First-principles data

| Compound | Symmetry | System | Functional | Remark | Result | observed |
|---|---|---|---|---|---|---|
| TaNbSn4 | I422 | +3% biaxial strain in the (110) plane | r2SCAN meta-GGA | - | lattice constant a 6.998 Å; lattice constant c 5.721 Å; density 8.885 g/cm³; mean distance to the nearest neighbour 2.946 Å; shortest distance from Sn to its first shell of neighbours 2.945 Å; longest distance from Sn to its first shell of neighbours 3.757 Å | - |
| C4H4O2 | P21 | +3% biaxial strain in the (001) plane | HSE06+D3 | - | lattice constant a 3.973 Å; lattice constant b 7.277 Å; lattice constant c 7.419 Å; density 1.327 g/cm³; mean distance to the nearest neighbour 1.124 Å; shortest distance from C to its first shell of neighbours 1.091 Å | C4H4O2 (P21): a = 3.942, b = 7.11, c = 7.878 Å (single crystal, 298 K, single-crystal X-ray diffraction, on the paper's own axes) |
| ZnNa2Br4 | Cmmm | +2% biaxial strain in the (001) plane | HSE06 hybrid DFT | - | lattice constant a 8.793 Å; lattice constant b 11.96 Å; lattice constant c 3.931 Å; density 3.463 g/cm³; mean distance to the nearest neighbour 2.748 Å; shortest distance from Br to its first shell of neighbours 2.651 Å | - |
| CrVW3N5 | R3m | at 3 GPa | DFT (PBEsol) | not the ground state | lattice constant a 2.832 Å; lattice constant c 40.33 Å; density 12.88 g/cm³; mean distance to the nearest neighbour 2.088 Å; shortest distance from V to its first shell of neighbours 2.043 Å; longest distance from V to its first shell of neighbours 2.061 Å | - |
| TiRuBr6 | P-31m | -0.5% biaxial strain in the (0001) plane | r²SCAN+rVV10 | - | lattice constant a 6.440 Å; lattice constant c 5.993 Å; density 4.847 g/cm³; mean distance to the nearest neighbour 2.516 Å; shortest distance from Ru to its first shell of neighbours 2.515 Å; longest distance from Ru to its first shell of neighbours 2.515 Å | - |
| Ba2Bi2O7 | C2/m | - | r2SCAN meta-GGA | - | lattice constant a 7.340 Å; lattice constant b 11.42 Å; lattice constant c 5.850 Å; density 5.598 g/cm³; mean distance to the nearest neighbour 2.111 Å; β of the conventional cell 103.4 ° | - |
| FeBa2F6 | I4/mmm | spins ferromagnetic | r2SCAN meta-GGA | - | lattice constant a 4.215 Å; density 5.386 g/cm³; mean distance to the nearest neighbour 2.271 Å | - |
| Zn2MgO3 | I-4m2 | +1% biaxial strain in the (110) plane | DFT (PBEsol) | - | lattice constant a 3.234 Å; lattice constant c 13.66 Å; density 4.723 g/cm³; mean distance to the nearest neighbour 1.975 Å; shortest distance from Mg to its first shell of neighbours 1.970 Å; longest distance from Mg to its first shell of neighbours 1.970 Å | - |
| Ag2ZnMgCs2S4 | C222 | - | HSE06 hybrid DFT | - | lattice constant a 6.149 Å; lattice constant b 14.17 Å; lattice constant c 6.361 Å; density 4.192 g/cm³; mean distance to the nearest neighbour 2.630 Å | - |
| AlIn6Sb7 | R3m | +0.75% uniaxial strain along [1-100] | r2SCAN meta-GGA | - | lattice constant a 4.623 Å; lattice constant c 78.69 Å; density 5.390 g/cm³; mean distance to the nearest neighbour 2.802 Å; shortest distance from In to its first shell of neighbours 2.828 Å; longest distance from In to its first shell of neighbours 2.849 Å | - |
| ordered Si1.5Sn0.5C | P3m1 | at 4 GPa | r2SCAN meta-GGA | - | lattice constant a 3.437 Å; lattice constant c 17.39 Å; density 4.239 g/cm³; mean distance to the nearest neighbour 2.003 Å; shortest distance from C to its first shell of neighbours 1.858 Å; longest distance from C to its first shell of neighbours 2.193 Å | - |
| Ag2Se3 | Immm | - | r2SCAN meta-GGA | - | lattice constant a 2.970 Å; lattice constant b 8.508 Å; lattice constant c 8.978 Å; density 6.625 g/cm³; mean distance to the nearest neighbour 2.647 Å | - |